## α-CsPbBr₃
DFT (r2SCAN) results
volume: 41.8 Å³/atom
observed: volume 40.45 Å³/atom (diffraction)

## PbCd₃S₃Se (R3m)
hybrid DFT (HSE06) results
volume: 28.7 Å³/atom

## MnCoIn (I4mm)
hybrid DFT (HSE06) results
volume: 16.1 Å³/atom

## ZrNbMo₂S₈ (P-6m2)
GFN1-xTB (tight binding) results
remark: doubtful: it relaxed to a cell whose proportions differ from the given one's by over 8%
volume: 18.4 Å³/atom